First-principles data

When Ga2Ge2TeS [P2/m, no. 10] is calculated with HSE06 hybrid DFT (remark: doubtful: the result may owe much to the strain of another method's geometry), the computed energy gap is 0.6 eV. When Ba2Br5 [Ibam] is calculated with HSE06 hybrid DFT, the volume per atom is 33 Å³ per atom. When CdV4GaC2 [P-6m2, no. 187] is calculated with r2SCAN meta-GGA, the density of states N(E) averaged over approximately EF ± 0.2 eV is 0.490 states/eV per atom. We ran PET-OMat-S (machine-learned potential) on Fe2Co2Ni3Pt [Fmmm, no. 69] and found that its volume per atom is 12 Å³ per atom. We ran r2SCAN meta-GGA on MgHg5S5Se [Cm] and found that its volume per atom is 26 Å³ per atom. We ran DFT (PBEsol) on Fe2Co3Si [P-3m1] and found that its formation energy from the elements is -0.3 eV/atom. When La2Ru2GeSi [P4mm] is calculated with DFT (PBEsol), the volume per atom is 21 Å³ per atom. When BeHgZnTe3 [Imm2, no. 44] is calculated with GLLB-SC, the hole effective mass mh* harmonically averaged over directions is 0.199 m_0. We ran HSE06 hybrid DFT on β1-Mg3Nd and found that its volume per atom is 27 Å³ per atom. In the lab, it shows a volume of 25.23 Å³/atom (diffraction). We ran PBEsol+D3(BJ) on LiMgP [R-3m, no. 166] (remark: doubtful: the result may have an error that comes from the set-up or the analysis) and found that its hole effective mass mh* harmonically averaged over directions is 0.512 m_0. We ran HSE06 hybrid DFT on TiNbRu3Ga [Amm2, no. 38] and found that its volume per atom is 14 Å³ per atom. When ScTa3Zr2 [P-62m, no. 189] is calculated with r2SCAN meta-GGA, the ρ is 10.42 g/cc, the average nearest-neighbour interatomic distance is 3.031 Å, the cell length a is 5.277 Å, the c is 5.092 Å and the average Ta-site bond length (12 nearest neighbors) is 3.071 Å. When VFe3 [I4/mmm, no. 139] is calculated with DFT (PBEsol) (remark: doubtful), the formation energy from the elements is 0.0 eV/atom. We ran DFT (PBEsol) on Mg3AlGaO6 [R3m, no. 160] and found that its electron band mass is 0.33 m_0. We ran HSE06 hybrid DFT on Lu2AlSi2 [Immm, no. 71] and found that its computed energy gap is 0.0 eV. When CsBi2F7 [Cmmm, no. 65] (+1.5% uniaxial strain along [001], other dimensions held) is calculated with r2SCAN meta-GGA (remark: without LO-TO splitting), the highest phonon wavenumber at q = 0 (without LO–TO splitting) is 450 cm^-1. When HfZrAu8 [P4/m] is calculated with PET-OMat-S (machine-learned potential), the lowest zone-center optical phonon frequency (negative if imaginary) is 52.28 cm^-1. We ran DFT (PBEsol) on Ca4N2HBr [R-3m] and found that its VRH shear modulus G is 39.89 GPa, its modulus of elasticity (Hill average) is 97.23 GPa, its elastic stiffness coefficient c11 is 134.2 GPa, its elastic stiffness coefficient c12 is 36.89 GPa and its elastic stiffness coefficient c13 is 25.23 GPa. When ReGe [P2_13, no. 198] is calculated with r2SCAN meta-GGA, the electron-phonon mass enhancement parameter λ is 0.807 and the electronic MFP λe (T = 300 K) is 1.699 nm. When Ni2PdIn [P4/mmm, no. 123] is calculated with SevenNet-l3i5 (machine-learned potential) (remark: without LO-TO splitting), the highest phonon wavenumber at q = 0 (without LO–TO splitting) is 233 cm^-1. When RuPd2NiGe2 [P-4m2, no. 115] is calculated with DFT (PBEsol), the density of states N(E) averaged over approximately EF ± 0.4 eV is 0.822 states/eV per atom. We ran r2SCAN meta-GGA on Li2TlAsCl6 [R-3, no. 148] (remark: without LO-TO splitting) and found that its highest phonon wavenumber at q = 0 (without LO–TO splitting) is 318 cm^-1. We ran HSE06 hybrid DFT on BaMgCu2 [R-3m, no. 166] and found that its volume per atom is 26 Å³ per atom. When InAl3As2P2 [P3m1, no. 156] is calculated with PET-OMat-S (machine-learned potential), the formation energy from the elements is -0.4 eV/atom. We ran r2SCAN+rVV10 on Hf2ZrSe4Te2 [P3m1, no. 156] and found that its cell length a is 3.826 Å, its c is 19.29 Å, its ρ is 6.923 g/cc, its average nearest-neighbour interatomic distance is 2.723 Å, its minimum first-shell distance around Te is 2.880 Å and its longest center-to-vertex distance in the Te coordination polyhedron is 2.904 Å. When La2PtAu [R-3m, no. 166] is calculated with WC, the formation energy from the elements is -0.8 eV/atom. When CaLa2Hg3 [P4/mmm, no. 123] is calculated with HSEsol, the density of states N(E) averaged over approximately EF ± 0.2 eV is 0.733 states/eV per atom. We ran WC on InAl2N3 [I-4m2, no. 119] (+3% uniaxial strain along [110]) and found that its computed energy gap is 1.8 eV. We ran MACE-MPA-0 (machine-learned potential) on CsMgZn3As3 [Pmm2, no. 25] and found that its formation energy from the elements is -0.4 eV/atom. We ran DFT-LDA on Sn2SSe3 [C2, no. 5] (remark: doubtful: it relaxed to a cell whose proportions differ from the given one's by over 8%) and found that its hole effective mass mh* harmonically averaged over directions is 0.313 m_0. When ZnScAsSe [R3m, no. 160] is calculated with HSE06 hybrid DFT, the computed minimum direct band gap is 2.651 eV and the hole effective mass mh* harmonically averaged over directions is 1.497 m_0. We ran DFT-LDA on Ag2SnPbBr6 [Cm, no. 8] (-1% biaxial strain in the (001) plane) and found that its volume per atom is 33 Å³ per atom.